DFT results

compound	symmetry	system	theory	cell volume per atom [A^3/atom]	lab value
Pt2AgNiSi4	Pm	-	MACE-MPA-0 (machine-learned potential)	14.9	-
Hf2Ti3N5 (hafnium titanium nitride)	R-3m	ε_biax = +1% in the (0001) plane	PBE	10.6	-
Pb5 S1 Se1 Te3	I4mm	-0.8% uniaxial strain parallel to [001]	GFN1-xTB (tight binding)	27.9	-
chromium vanadate	I4_1md	-	PBE	9.9	CrVO4 (Cmcm): volume = 11.38 Å³/atom (diffraction)
Cu5CoSn2 intermetallic	Pmm2	-	PET-MAD-S 1.6 (machine-learned potential)	13.6	-
B2 CoAl	Pm-3m	+3% uniaxial strain along [111]	PBEsol	11.5	-
CoAg intermetallic	R-3m	-	MACE-MPA-0 (machine-learned potential)	14.6	-
TaVSe5 (tantalum vanadium selenide)	Cmcm	P = 6 GPa	rev-vdW-DF2	26.4	-
LiMg7 intermetallic	P-6m2	ε_biax = +1% in the (0001) plane	MEAM (force field)	23.1	-
Li2PbTa2O7 (lithium lead tantalum oxide)	I4/mmm	-	PBEsol	11.9	-
CdZnO2 (cadmium zinc oxide)	P3m1	ε_biax = +4.5% in the (0001) plane	PBEsol	14.4	-
LuInTa2O8 (lutetium indium tantalum oxide)	P2	ε_biax = +1.5% in the (001) plane	PBEsol	12.5	-
Cu3Au-type TiPt3	-	-	PBE	15.4	volume = 14.80 Å³/atom (diffraction)
ZrTi3Si4 (zirconium titanium silicide)	Cc	ε_biax = -0.75% in the (001) plane	PET-MAD-S 1.6 (machine-learned potential)	15.4	-
hafnium oxide	Pca2_1	ε_biax = +1% in the (001) plane	PET-MAD-S 1.6 (machine-learned potential)	11.3	unstrained HfO2 (P21/c): volume = 11.53 Å³/atom (diffraction)
Al5P4As	Imm2	-3% uniaxial strain along [100]	WC	20.9	-
In6O (indium oxide)	R-3m	-	MACE-MPA-0 (machine-learned potential)	32.7	-
10H-silicon carbide	P3m1	ε_biax = +1.2% in the (0001) plane	SevenNet-l3i5 (machine-learned potential)	10.7	unstrained SiC (P3m1): volume = 10.34 Å³/atom (diffraction)
Au4GaSb	R3	-	PET-OMat-S (machine-learned potential)	20.2	-
S1 Se1 W1	P-6m2	-	LDA	18.4	-
TiOsP (titanium osmium phosphide)	P-62m	ε_biax = -3% in the (10-10) plane	r2SCAN	13.4	-
Ga1 In2 S3 Se1	P3m1	+1.5% uniaxial strain parallel to [11-20]	r²SCAN+D3(BJ)	24.7	-
Cu2NI	I-4m2	-	PBE	20.9	-
MgZnO2 (magnesium zinc oxide)	R3m	ε_biax = +2% in the (10-10) plane	PET-MAD-S 1.6 (machine-learned potential)	12.0	-
Pb2HfRuO6 (lead hafnium ruthenium oxide)	P4/mmm	P = 5 GPa	PBE	13.1	-
Ta3W2Al5 intermetallic	P4/mmm	-	WC	16.0	-
As1 Cu3 Se4	I-42m	-	CHGNet 0.3.0 (machine-learned potential)	22.0	-
Al1 As5 Ga6 P2	Cm	-	GFN1-xTB (tight binding)	23.2	-
HoV4B (holmium vanadium boride)	P6/mmm	-	PBE	15.0	-
K2PtC2 (potassium platinum carbide)	P-3m1	-	r2SCAN	23.8	-
aluminum nitride	F-43m	ε_biax = +2% in the (111) plane	vdW-DF-C09	11.0	unstrained AlN (P63mc): volume = 10.43 Å³/atom (diffraction)
TaNbP2 (tantalum niobium phosphide)	Imm2	-	SevenNet-l3i5 (machine-learned potential)	16.0	-